{"formula": "monoclinic Ga4PAs2Sb", "sg": "Cm", "xc": "PET-OMAD-S (machine-learned potential)", "bulk modulus [GPa]": 62}
{"formula": "monoclinic Te5Se", "sg": "P2", "xc": "DFT-PBE", "bulk modulus [GPa]": 19}
{"formula": "CsRbSnI6", "sg": "F-43m", "xc": "DFT-PBEsol", "bulk modulus [GPa]": 12}
{"formula": "In6P3SbAs2", "sg": "P31m", "xc": "DFT-PBEsol", "bulk modulus [GPa]": 57}
{"formula": "tetragonal Al4Ga4PNSb6", "sg": "I-42m", "xc": "PET-OMAD-S (machine-learned potential)", "bulk modulus [GPa]": 58}
{"formula": "orthorhombic Pb3S2Se", "sg": "Immm", "xc": "DFT-PBEsol", "bulk modulus [GPa]": 58}
{"formula": "monoclinic Ga3AlCd2Se8", "sg": "C2", "xc": "PET-OMat-S+D3(BJ) (machine-learned potential)", "bulk modulus [GPa]": 38}
{"formula": "Ag2CuSn", "sg": "Pm", "xc": "MACE-MPA-0 (machine-learned potential)", "bulk modulus [GPa]": 74}
{"formula": "Na4SrCaV8O24", "sg": "P422", "xc": "PET-OMAD-S+D3(BJ) (machine-learned potential)", "bulk modulus [GPa]": 48}
{"formula": "L10 PtPd", "xc": "DFT-PBE", "bulk modulus [GPa]": 210}
{"formula": "orthorhombic In4Au", "sg": "Ccce", "xc": "MACE-MPA-0 (machine-learned potential)", "bulk modulus [GPa]": 42}
{"formula": "Pt6NiPdSi8", "sg": "Cm", "xc": "PET-OMat-S (machine-learned potential)", "bulk modulus [GPa]": 168}
{"formula": "Cu", "experiment": "bulk modulus = 140 GPa (fcc)", "xc": "DFT-r2SCAN", "bulk modulus [GPa]": 162}
{"formula": "tetragonal NiCoFe", "sg": "I4mm", "experiment": "NiCoFe (alloy, Fm-3m): bulk modulus = 177 GPa (from single-crystal sound velocities)", "xc": "MEAM (force field)", "bulk modulus [GPa]": 193}
{"formula": "WVO4", "sg": "Cmmm", "xc": "PET-OMAD-S (machine-learned potential)", "bulk modulus [GPa]": 253}
{"formula": "monoclinic Bi3SbSe3Te3", "sg": "Pm", "xc": "PET-MAD-S 1.6+D3(BJ) (machine-learned potential)", "bulk modulus [GPa]": 32}
{"formula": "zinc blende HgTe", "experiment": "bulk modulus = 42.2 GPa (quoted from Landolt-Börnstein)", "xc": "PBE+D4", "bulk modulus [GPa]": 40}
{"formula": "monoclinic Al2Ga2Sb3As", "sg": "Pm", "xc": "DFT-PBE", "bulk modulus [GPa]": 50}
{"formula": "NaSc3HgSb2As2", "sg": "Cmm2", "xc": "PET-OMat-S (machine-learned potential)", "bulk modulus [GPa]": 40}
{"formula": "monoclinic Al2InScZn2O8", "sg": "C2/m", "xc": "DFT-PBEsol", "bulk modulus [GPa]": 171}
{"formula": "hexagonal MoZrN2", "sg": "P-6m2", "xc": "PET-MAD-S 1.6 (machine-learned potential)", "bulk modulus [GPa]": 217}
{"formula": "orthorhombic Ti4N4Cl3Br", "sg": "Fmm2", "xc": "PBE+D3(BJ)", "bulk modulus [GPa]": 46}
{"formula": "monoclinic Ge3SnSi2N8", "sg": "Pm", "xc": "PET-OMat-S+D3(BJ) (machine-learned potential)", "bulk modulus [GPa]": 142}
{"formula": "orthorhombic ZrHf4C4N", "sg": "Imm2", "xc": "PET-MAD-S 1.6 (machine-learned potential)", "bulk modulus [GPa]": 220}